At the PBEsol level, Ti2ZnSn (Pmmm, #47) (at 3 GPa) shows a mean atomic volume of 16 Å^3/atom.

According to PBE, Fe5Mo3 (Im-3m, #229) has a lattice parameter a of 5.936 Å, a D_calc of 9.002 g/cm3, an average nearest-neighbor distance ⟨dNN⟩ of 2.571 Å, a shortest Mo–neighbor distance in the first coordination shell of 2.571 Å and a longest Mo–neighbour distance in the first coordination sphere of 2.571 Å.

According to MACE-MPA-0+D3(BJ) (machine-learned potential), cubic silver oxide (+1.2% shear strain between [001] and [110]) has a strain energy Es of -0.006 meV per atom and a shearing stress (τ) of -0.004 GPa.

At the PBEsol level, Sr2HfMnO6 (P4/mmm, #123) (-1% uniaxial strain along [001]) (remark: not the ground state; doubtful) shows an average DOS within approximately ±0.2 eV of the Fermi level of 0.209 states/eV per atom and a spin polarization ratio near the Fermi energy of 84.27 %.

At the PBE level, Zn2SnGeO6 (R3, #146) (at 16 GPa) shows a relative volume change of -8.352 %.

At the r2SCAN+D3(BJ) level, cadmium chloride (R-3m, #166) (-1.5% biaxial strain in the (0001) plane) shows a strain energy Es of 2.983 meV per atom and an average in-plane stress (tensile positive) of -1.098 GPa.

At the GFN1-xTB (tight binding) level, ZrMoSe4 (P-6m2, #187) (remark: doubtful: it relaxed to a cell whose proportions differ from the given one's by over 8%) shows a mean atomic volume of 22 Å^3/atom.

At the MACE-MPA-0 (machine-learned potential) level, Ti2Ga (P6_3/mmc, #194) shows a mean atomic volume of 16 Å^3/atom. Experiment gives it a volume of 16.15 Å³/atom (diffraction).

At the PBEsol level, ScInSiGeO7 (P1, #1) shows an orientationally averaged effective hole mass (harmonic average) of 2.197 m_0.

At the PBEsol level, Ga5AlP3As3 (Pmm2) (remark: without LO-TO splitting) shows a highest Γ-point phonon frequency of 396 cm-1.

According to PBEsol, Ge2N2O (Cc) (+1% uniaxial strain along [010]) has an electron effective mass of 0.31 m_0.

According to EAM (force field), TiPt4Al (F-43m, #216) has a polycrystalline longitudinal sound velocity of 3.865 km/s, a polycrystalline shear wave velocity of 1.618 km/s and a Debye temperature ΘD from the average sound velocity of 214.7 K.